Simulation summary

TaCuRhCo (Pmmm), at 7.5 GPa by DFT-PBE => unit-cell parameter a 3.930 Å, length of lattice vector b 3.809 Å, c 3.479 Å, theoretical density 12.96 g/cm3, average nearest-neighbor distance ⟨d_NN⟩ 2.579 Å, mean distance between the copper site and the 12 closest atoms 2.647 Å
rhombohedral AuGaSeTe (R3m) by SevenNet-0 (machine-learned potential) => K_0 44 GPa
rhombohedral ScAlN2 (R-3m) by DFT-PBE (remark: without LO-TO splitting) => maximum zone-center phonon frequency (no LO-TO splitting) 667 1/cm
B2 NiGa (Pm-3m), -2% biaxial strain in the (110) plane by revTPSS => mean atomic volume 11.5 Å^3/atom [experimental value: unstrained NiGa (Pm-3m): volume 12.02 Å³/atom (diffraction)]
θ-Al2Cu (I4/mcm) by DFT (LDA) => density of states within about 0.4 eV of the Fermi energy 0.335 states/eV per atom
BiRuO3 (R3c), +3% biaxial strain in the (0001) plane by DFT-r2SCAN => density of states within about 0.2 eV of the Fermi energy 0.606 states/eV per atom, energy relative to the unstrained structure 23.04 meV/atom, mean in-plane stress σ_∥ (positive = tensile) 10.37 GPa
Tl-2201 (Tl2Ba2CuO6) (I4/mmm), +1.5% uniaxial deformation along [110] by PET-MAD-S 1.6 (machine-learned potential) => mean atomic volume 16.1 Å^3/atom [experimental value: unstrained Tl2Ba2CuO6 (Cmce): volume 15.87 Å³/atom (diffraction)]
rhombohedral Li2TaVO6 (R-3), cell parameters taken from Li2TaAsO6 by DFT-PBE => frequency of the lowest Γ-point optical mode (negative values denote imaginary frequencies) -233.3 1/cm
triclinic InGaAl2Sb4 (P1), P1 site ordering, fraction of unlike pairs = 58% by DFT-PBE => ΔE_f -0.14 eV/atom
α-Ti (P63/mmc) by DFT-PBE (remark: doubtful: it includes the strain energy of another functional's geometry) => ΔE vs. BCC -111.4 meV/atom
FeNiB2 (I-4m2) by DFT (LDA) => net spin moment 0.23 μ_B/atom
NiAs-type ScTe, (0001) biaxial strain, ε_∥ = +3%, ε_⊥ = 0 by PET-OMat-S (machine-learned potential) => frequency of the lowest Γ-point optical mode (negative values denote imaginary frequencies) 104.8 1/cm
trigonal MgSiNSb (P3m1), under uniaxial strain of +2% in the [0001] direction, other dimensions fixed by revPBE (remark: without LO-TO splitting) => maximum zone-center phonon frequency (no LO-TO splitting) 810 1/cm
BiSb3S6, two-dimensional crystal, uniaxially strained in-plane by +1%, normal to a shortest lattice vector by DFT-PBE => in-plane lateral strain -0.042 %
trigonal ScIn3Al2N6 (P3m1), +3% uniaxial deformation along [0001] by DFT-PBEsol => mean atomic volume 13.8 Å^3/atom
stannite-type Ag2ZnSnS4, under biaxial strain of +0.8% in the (100) plane by DFT-PBEsol => energy relative to the unstrained structure 0.442 meV/atom, mean in-plane stress σ_∥ (positive = tensile) 0.422 GPa
triclinic La3Y3TaNbO14 (P1), under biaxial strain of -0.8% in the (001) plane by DFT-PBEsol => harmonic average of the effective mass of holes over crystal directions 1.830 m_e, energy relative to the unstrained structure 1.610 meV/atom, mean in-plane stress σ_∥ (positive = tensile) -2.101 GPa
CuAu-I-type Ga2SbAs, under biaxial strain of +1.6% in the (100) plane by AM05 => mean atomic volume 26.3 Å^3/atom
orthorhombic K2NiAs2 (Cmcm), (100) biaxial strain, ε_∥ = +2.4%, ε_⊥ = 0 by DFT (LDA) => energy relative to the unstrained structure 5.872 meV/atom, mean in-plane stress σ_∥ (positive = tensile) 1.591 GPa
rhombohedral Li2TaNbO6 (R-3), under biaxial strain of -1% in the (0001) plane by PBE0@PBE => calculated energy band gap 5.52 eV
tetragonal SnZnO2 (P4mm) by PBE+D3 => mean atomic volume 17.1 Å^3/atom
beta-Si3N4, +0.75% [11-20]/[1-100] shear strain by PBE+D3 => calculated E_g (direct) 4.292 eV [experimental value: unstrained Si3N4 (Fd-3m): band gap 4.85 eV (powder, soft X-ray emission and absorption)]
cubic KSrZrNbO6 (F-43m) by DFT-r2SCAN => calculated energy band gap 2.82 eV
monoclinic SnGeSi4 (Cm), +2.4% uniaxial deformation along [100] by DFT-r2SCAN => mean atomic volume 24.9 Å^3/atom
WReO6 (P4/mmm), +2% uniaxial strain along [001] by DFT-PBEsol => mean atomic volume 13.8 Å^3/atom
cubic RbPbBr3 (Pm-3m) by DFT-PBE => ΔE_f -1.34 eV/atom
In3Ga (Cmmm) by DFT (LDA) (remark: doubtful) => mean Fermi speed 11.32 10⁵ m/s
NiFe (Pmmm) by DFT-PBEsol => mean atomic volume 10.8 Å^3/atom [experimental value: NiFe (P4/mmm): volume 11.49 Å³/atom (diffraction)]
Ga2AlN3 (P3m1), at 9 GPa by HSE06@PBE => calculated energy band gap 4.03 eV [experimental value: Ga2AlN3 (alloy, P63mc): band gap 4.09 eV (film, photoluminescence peak)]
scheelite-type SrWO4, at p = 6 GPa by DFT-PBE => unit-cell parameter a 5.367 Å, c 11.72 Å, theoretical density 6.601 g/cm3, average nearest-neighbor distance ⟨d_NN⟩ 1.915 Å, shortest W–neighbor distance in the first coordination shell 1.793 Å, largest W–ligand distance in the first coordination shell 1.793 Å [experimental value: SrWO4 (I41/a) at ambient pressure: a = 5.417, c = 11.951 Å (powder, diffraction); SrWO4 (scheelite, I41/a) at ambient pressure: density 6.354 g/cm³]
monoclinic SiSn (Cm), (001) biaxial strain, ε_∥ = +1.5%, ε_⊥ = 0 by DFT-r2SCAN => average nearest-neighbor distance ⟨d_NN⟩ 2.518 Å, shortest Si–neighbor distance in the first coordination shell 2.377 Å, largest Si–ligand distance in the first coordination shell 2.635 Å
cubic Cs2AgGaF6 (Fm-3m) by DFT-PBE => VRH Poisson's ratio 0.342, aggregate compressional wave velocity V_P 3.620 km/s, speed of sound (shear waves, polycrystal) 1.772 km/s, elastic-constant Debye temperature T_D 226.3 K